DFT results

Calculations on InVO$_{4}$ (indium vanadate) [#30] with r2SCAN yield a pressure coefficient of the band gap dE_g/dP of 2.1 meV/GPa, a theoretical hydrostatic deformation potential of the gap (dE_g/dlnV) of -0.29 eV, a theoretical volume deformation potential of the minimum direct band gap of -0.85 eV and a bulk modulus under hydrostatic loading of 138 GPa. Experiment gives InVO4 (Cmcm) a bulk modulus of 69 GPa (powder, synchrotron X-ray diffraction in a diamond-anvil cell). Experiment gives InVO4 (phase II) a pressure slope of the gap of 13.5 meV/GPa (optical absorption).
With r²SCAN+U, we obtain for LiMnO(AsO$_{4}$) [#2] a pressure coefficient of the band gap dE_g/dP of 41.6 meV/GPa, a theoretical hydrostatic deformation potential of the gap (dE_g/dlnV) of -3.80 eV, a theoretical volume deformation potential of the minimum direct band gap of -3.33 eV, a logarithmic volume derivative of the magnetic moment of 0.24 and a bulk modulus under hydrostatic loading of 91.2 GPa.
With r²SCAN+rVV10, we obtain for BN (boron nitride) [#187] a pressure coefficient of the band gap dE_g/dP of -13.4 meV/GPa, a theoretical hydrostatic deformation potential of the gap (dE_g/dlnV) of 0.48 eV, a theoretical volume deformation potential of the minimum direct band gap of 1.49 eV and a bulk modulus under hydrostatic loading of 35.7 GPa. Experimentally, BN (P63/mmc) has a pressure slope of the gap of -36 meV/GPa (for the indirect gap, from the optical absorption edge). Experimentally, BN (zincblende, F-43m) has a bulk modulus of 382 GPa (angle-dispersive XRD).
Calculations on BaSc2S4 [Pnma] with r2SCAN yield a pressure coefficient of the band gap dE_g/dP of -31.3 meV/GPa, a theoretical hydrostatic deformation potential of the gap (dE_g/dlnV) of 2.26 eV, a theoretical volume deformation potential of the minimum direct band gap of 2.26 eV and a bulk modulus under hydrostatic loading of 72.2 GPa.
With r²SCAN+U, we obtain for BaMn(PO$_{4}$)ClF [#14] a pressure coefficient of the band gap dE_g/dP of 8.9 meV/GPa, a theoretical hydrostatic deformation potential of the gap (dE_g/dlnV) of -0.70 eV, a theoretical volume deformation potential of the minimum direct band gap of -0.73 eV, a logarithmic volume derivative of the magnetic moment of 0.14 and a bulk modulus under hydrostatic loading of 78.1 GPa.
Calculations on BiI$_{3}$ (bismuth triiodide) [#162] with r²SCAN+rVV10 yield a pressure coefficient of the band gap dE_g/dP of -163 meV/GPa, a theoretical hydrostatic deformation potential of the gap (dE_g/dlnV) of 1.85 eV, a theoretical volume deformation potential of the minimum direct band gap of 1.85 eV and a bulk modulus under hydrostatic loading of 11.3 GPa. Experimentally, BiI3 (trigonal BiI3-type (hR24), R-3) has a bulk modulus of 11.7 GPa (high-pressure powder XRD).
With r2SCAN, we obtain for Hg$_{3}$AsS$_{4}$Br [#186] a pressure coefficient of the band gap dE_g/dP of -54.1 meV/GPa, a theoretical hydrostatic deformation potential of the gap (dE_g/dlnV) of 1.12 eV, a theoretical volume deformation potential of the minimum direct band gap of 0.81 eV and a bulk modulus under hydrostatic loading of 20.8 GPa.
With r²SCAN+rVV10, we obtain for SbSe$_{2}$ [#8] a pressure coefficient of the band gap dE_g/dP of -31.6 meV/GPa, a theoretical hydrostatic deformation potential of the gap (dE_g/dlnV) of 0.87 eV, a theoretical volume deformation potential of the minimum direct band gap of 0.87 eV and a bulk modulus under hydrostatic loading of 27.4 GPa.
Calculations on BiCrSe$_{3}$ [#11] with r²SCAN+rVV10 yield a pressure coefficient of the band gap dE_g/dP of -56.6 meV/GPa, a theoretical hydrostatic deformation potential of the gap (dE_g/dlnV) of 1.81 eV, a theoretical volume deformation potential of the minimum direct band gap of 2.06 eV, a logarithmic volume derivative of the magnetic moment of 0.25 and a bulk modulus under hydrostatic loading of 32.1 GPa.
Calculations on C$_{10}$H$_{12}$N$_{4}$OS [#2] with r²SCAN+rVV10 yield a pressure coefficient of the band gap dE_g/dP of -162 meV/GPa, a theoretical hydrostatic deformation potential of the gap (dE_g/dlnV) of 2.11 eV, a theoretical volume deformation potential of the minimum direct band gap of 2.06 eV and a bulk modulus under hydrostatic loading of 13.0 GPa.
Calculations on cubic potassium antimonide with r²SCAN+rVV10 yield a pressure coefficient of the band gap dE_g/dP of 270 meV/GPa, a theoretical hydrostatic deformation potential of the gap (dE_g/dlnV) of -4.33 eV, a theoretical volume deformation potential of the minimum direct band gap of -4.33 eV and a bulk modulus under hydrostatic loading of 16.0 GPa.
With r²SCAN+U, we obtain for MgFeCrO$_{4}$ [#91] a pressure coefficient of the band gap dE_g/dP of -2.2 meV/GPa, a theoretical hydrostatic deformation potential of the gap (dE_g/dlnV) of 0.43 eV, a theoretical volume deformation potential of the minimum direct band gap of -0.04 eV, a logarithmic volume derivative of the magnetic moment of 0.19 and a bulk modulus under hydrostatic loading of 192 GPa.
With r²SCAN+rVV10, we obtain for hexagonal barium iodide a pressure coefficient of the band gap dE_g/dP of -92.9 meV/GPa, a theoretical hydrostatic deformation potential of the gap (dE_g/dlnV) of 2.42 eV, a theoretical volume deformation potential of the minimum direct band gap of 2.42 eV and a bulk modulus under hydrostatic loading of 26.1 GPa.
With r²SCAN+rVV10, we obtain for Ag(O$_{2}$)F [#63] a pressure coefficient of the band gap dE_g/dP of -127 meV/GPa, a theoretical hydrostatic deformation potential of the gap (dE_g/dlnV) of 1.93 eV, a theoretical volume deformation potential of the minimum direct band gap of 0.93 eV, a logarithmic volume derivative of the magnetic moment of 0.65 and a bulk modulus under hydrostatic loading of 15.3 GPa.
With r²SCAN+rVV10, we obtain for TlLuTe$_{2}$ [#166] a pressure coefficient of the band gap dE_g/dP of -136 meV/GPa, a theoretical hydrostatic deformation potential of the gap (dE_g/dlnV) of 5.10 eV, a theoretical volume deformation potential of the minimum direct band gap of 4.02 eV and a bulk modulus under hydrostatic loading of 37.6 GPa.
With r2SCAN, we obtain for Bi$_{4}$V$_{2}$O$_{11}$ [#1] a pressure coefficient of the band gap dE_g/dP of -70.2 meV/GPa, a theoretical hydrostatic deformation potential of the gap (dE_g/dlnV) of 1.85 eV and a bulk modulus under hydrostatic loading of 26.3 GPa.
With r2SCAN, we obtain for SmEr$_{3}$S$_{6}$ [#11] (remark: 4f levels left out) a pressure coefficient of the band gap dE_g/dP of -37.9 meV/GPa, a theoretical hydrostatic deformation potential of the gap (dE_g/dlnV) of 3.02 eV, a theoretical volume deformation potential of the minimum direct band gap of 3.02 eV and a bulk modulus under hydrostatic loading of 79.8 GPa.
With r2SCAN, we obtain for Ca2HfO4 [Pbca] a pressure coefficient of the band gap dE_g/dP of 12.0 meV/GPa, a theoretical hydrostatic deformation potential of the gap (dE_g/dlnV) of -1.64 eV, a theoretical volume deformation potential of the minimum direct band gap of -1.56 eV and a bulk modulus under hydrostatic loading of 136 GPa.
Calculations on LiAuF6 [R-3] with r2SCAN yield a pressure coefficient of the band gap dE_g/dP of -4.4 meV/GPa, a theoretical hydrostatic deformation potential of the gap (dE_g/dlnV) of 0.11 eV, a theoretical volume deformation potential of the minimum direct band gap of -0.35 eV and a bulk modulus under hydrostatic loading of 24.4 GPa.
With r²SCAN+U+rVV10, we obtain for FeSi$_{2}$O$_{6}$ [#15] a pressure coefficient of the band gap dE_g/dP of 26.6 meV/GPa, a theoretical hydrostatic deformation potential of the gap (dE_g/dlnV) of -1.05 eV, a theoretical volume deformation potential of the minimum direct band gap of -0.37 eV, a logarithmic volume derivative of the magnetic moment of 0.15 and a bulk modulus under hydrostatic loading of 39.5 GPa.
Calculations on ziesite (copper pyrovanadate) with r2SCAN yield a pressure coefficient of the band gap dE_g/dP of -37.2 meV/GPa, a theoretical hydrostatic deformation potential of the gap (dE_g/dlnV) of 2.57 eV, a theoretical volume deformation potential of the minimum direct band gap of 2.73 eV, a logarithmic volume derivative of the magnetic moment of 0.00 and a bulk modulus under hydrostatic loading of 69.2 GPa. Measurements on Cu2V2O7 (C2/c) find a bulk modulus of 53.9 GPa (single crystal, single-crystal X-ray diffraction in helium).
With r²SCAN+rVV10, we obtain for BiGaTe [#6] a pressure coefficient of the band gap dE_g/dP of -124 meV/GPa, a theoretical hydrostatic deformation potential of the gap (dE_g/dlnV) of 2.51 eV, a theoretical volume deformation potential of the minimum direct band gap of 1.80 eV and a bulk modulus under hydrostatic loading of 20.3 GPa.
With r²SCAN+U, we obtain for alluaudite-type NaFe$_{3}$(PO$_{4}$)$_{3}$ a pressure coefficient of the band gap dE_g/dP of 10.0 meV/GPa, a theoretical hydrostatic deformation potential of the gap (dE_g/dlnV) of -1.10 eV, a theoretical volume deformation potential of the minimum direct band gap of -1.11 eV, a logarithmic volume derivative of the magnetic moment of 0.03 and a bulk modulus under hydrostatic loading of 110 GPa.
Calculations on C$_{6}$H$_{12}$N$_{2}$O$_{2}$S [#2] with r²SCAN+rVV10 yield a pressure coefficient of the band gap dE_g/dP of -68.9 meV/GPa, a theoretical hydrostatic deformation potential of the gap (dE_g/dlnV) of 0.95 eV, a theoretical volume deformation potential of the minimum direct band gap of 1.00 eV and a bulk modulus under hydrostatic loading of 13.8 GPa.
Calculations on LuVO$_{4}$ (lutetium orthovanadate) [#125] with r2SCAN yield a pressure coefficient of the band gap dE_g/dP of -2.9 meV/GPa, a theoretical hydrostatic deformation potential of the gap (dE_g/dlnV) of 0.47 eV, a theoretical volume deformation potential of the minimum direct band gap of 0.47 eV and a bulk modulus under hydrostatic loading of 162 GPa. In experiments on LuVO4 (I41/amd), the pressure slope of the gap is 18.9 meV/GPa (by optical absorption, on a single crystal) and the bulk modulus is 147 GPa (powder, high-pressure X-ray diffraction in methanol-ethanol).
With r2SCAN, we obtain for benitoite-type barium zirconium silicate a pressure coefficient of the band gap dE_g/dP of 48.0 meV/GPa, a theoretical hydrostatic deformation potential of the gap (dE_g/dlnV) of -5.26 eV, a theoretical volume deformation potential of the minimum direct band gap of -5.71 eV and a bulk modulus under hydrostatic loading of 109 GPa.
Calculations on GaNb$_{2}$F$_{11}$ [#72] with r2SCAN yield a pressure coefficient of the band gap dE_g/dP of -664 meV/GPa, a theoretical hydrostatic deformation potential of the gap (dE_g/dlnV) of 9.88 eV, a theoretical volume deformation potential of the minimum direct band gap of 9.61 eV and a bulk modulus under hydrostatic loading of 14.9 GPa.
Calculations on chalcopyrite MgSiN2 [I-42d] with r2SCAN yield a pressure coefficient of the band gap dE_g/dP of 6.8 meV/GPa, a theoretical hydrostatic deformation potential of the gap (dE_g/dlnV) of -1.27 eV, a theoretical volume deformation potential of the minimum direct band gap of -0.01 eV and a bulk modulus under hydrostatic loading of 187 GPa. When MgSiN2 (Pna21) is measured, the bulk modulus is 184 GPa (powder).
With r2SCAN, we obtain for Sr$_{2}$VN$_{3}$ [#15] a pressure coefficient of the band gap dE_g/dP of 45.1 meV/GPa, a theoretical hydrostatic deformation potential of the gap (dE_g/dlnV) of -3.81 eV and a bulk modulus under hydrostatic loading of 84.4 GPa.
Calculations on Bi2TeI [R-3m] with r²SCAN+rVV10 yield a pressure coefficient of the band gap dE_g/dP of -49.9 meV/GPa, a theoretical hydrostatic deformation potential of the gap (dE_g/dlnV) of 0.98 eV, a theoretical volume deformation potential of the minimum direct band gap of -0.60 eV and a bulk modulus under hydrostatic loading of 19.6 GPa. When it is measured, the bulk modulus is 37 GPa (powder, synchrotron XRD in a diamond anvil cell).
Calculations on PbSn3Te4 [Pm-3m] with r²SCAN+rVV10 yield a pressure coefficient of the band gap dE_g/dP of -69.4 meV/GPa, a theoretical hydrostatic deformation potential of the gap (dE_g/dlnV) of 3.18 eV, a theoretical volume deformation potential of the minimum direct band gap of 3.18 eV and a bulk modulus under hydrostatic loading of 45.9 GPa.
Calculations on CdGeAsP [#9] with r2SCAN yield a pressure coefficient of the band gap dE_g/dP of 90.7 meV/GPa, a theoretical hydrostatic deformation potential of the gap (dE_g/dlnV) of -6.11 eV, a theoretical volume deformation potential of the minimum direct band gap of -6.11 eV and a bulk modulus under hydrostatic loading of 67.4 GPa.